- PdCuSn$_8$ (C222): PET-OMat-S (machine-learned potential) (remark: without LO-TO splitting) ω$_{max}$(Γ) 155 cm-1
- LaRu$_2$Ge$_2$ (I4/mmm), (110)-plane biaxial strain: -1%: DFT-PBEsol (remark: without LO-TO splitting) ω$_{max}$(Γ) 295 cm-1
- Ir3Ga (Pm-3m): DFT-PBEsol (remark: without LO-TO splitting) ω$_{max}$(Γ) 200 cm-1
- SbAuS3 (C2/c): PET-MAD-S 1.6+D3(BJ) (machine-learned potential) (remark: without LO-TO splitting) ω$_{max}$(Γ) 329 cm-1
- Cu$_2$O (Pn$\bar{3}$m): revPBE+D3(BJ) (remark: without LO-TO splitting) ω$_{max}$(Γ) 662 cm-1; vs observed: highest zone-centre phonon 605 cm⁻¹ (cuprite, single crystal, infrared reflectance with Kramers-Kronig transformation)
- RuNbO4 (Cmmm): PET-OMat-S (machine-learned potential) (remark: without LO-TO splitting) ω$_{max}$(Γ) 644 cm-1
- BN, sheet, +2% biaxial strain in its plane: PET-MAD-S 1.6 (machine-learned potential) (remark: without LO-TO splitting) ω$_{max}$(Γ) 1143 cm-1
- Al$_8$As$_7$Bi (Pmm2): DFT-PBEsol (remark: without LO-TO splitting) ω$_{max}$(Γ) 375 cm-1
- Hf$_3$Nb$_3$CN$_5$ (P4mm): PET-OMat-S (machine-learned potential) (remark: without LO-TO splitting) ω$_{max}$(Γ) 581 cm-1
- SnSiO4 (P21): SevenNet-0 (machine-learned potential) (remark: without LO-TO splitting) ω$_{max}$(Γ) 1073 cm-1
- cubic CsPbF$_3$, (001)-plane biaxial strain: -2%: DFT-PBE (remark: doubtful; without LO-TO splitting) ω$_{max}$(Γ) 184 cm-1
- CrPtPdNi (Cmmm): PET-OMat-S (machine-learned potential) (remark: without LO-TO splitting) ω$_{max}$(Γ) 252 cm-1
- IrO2, sheet: DFT-r2SCAN (remark: without LO-TO splitting) ω$_{max}$(Γ) 562 cm-1
- 2H-TaS$_2$ (P6$_3$/mmc): PBE+D3(BJ) (remark: without LO-TO splitting) ω$_{max}$(Γ) 400 cm-1; vs observed: highest zone-centre phonon 400 cm⁻¹ (2H, Raman spectroscopy)
- rhombohedral Sb (R-3m), +2% biaxial strain in the (0001) plane: SevenNet-0 (machine-learned potential) (remark: without LO-TO splitting) ω$_{max}$(Γ) 127 cm-1; vs observed: unstrained Sb (R-3m): highest zone-centre phonon 150.8 cm⁻¹ (single crystal, 290 K, femtosecond pump-probe reflectivity)
- wurtzite InN (P63mc), -0.5% uniaxial strain along [0001]: AM05 (remark: without LO-TO splitting) ω$_{max}$(Γ) 561 cm-1; vs observed: InN (F-43m): highest zone-centre phonon 457 cm⁻¹ (film, Raman scattering)
- Y$_2$AuP$_3$ (P$\bar{6}$m2): PET-OMAD-S (machine-learned potential) (remark: without LO-TO splitting) ω$_{max}$(Γ) 277 cm-1
- Sn$_2$CGe (P3m1): DFT (LDA) (remark: without LO-TO splitting) ω$_{max}$(Γ) 536 cm-1
- Ba$_3$P (P6$_3$/mcm): MACE-MPA-0 (machine-learned potential) (remark: without LO-TO splitting) ω$_{max}$(Γ) 234 cm-1
- RuCoNi$_2$ (Cc): SevenNet-l3i5 (machine-learned potential) (remark: without LO-TO splitting) ω$_{max}$(Γ) 310 cm-1
- V$_3$Mo$_2$N$_5$ (R$\bar{3}$m): PET-OMat-S (machine-learned potential) (remark: without LO-TO splitting) ω$_{max}$(Γ) 584 cm-1
- rhombohedral graphite (C), +1.5% (0001) biaxial strain, out-of-plane dimension fixed: rev-vdW-DF2 (remark: without LO-TO splitting) ω$_{max}$(Γ) 1465 cm-1; vs observed: unstrained C (diamond, Fd-3m): highest zone-centre phonon 1332 cm⁻¹ (single crystal, Raman)
- Na$_4$SSe (P4/mmm), (001)-plane biaxial strain: +1%: r2SCAN+D3(BJ) (remark: without LO-TO splitting) ω$_{max}$(Γ) 250 cm-1
- CrFeCoCd (F$\bar{4}$3m): PET-OMat-S (machine-learned potential) (remark: without LO-TO splitting) ω$_{max}$(Γ) 228 cm-1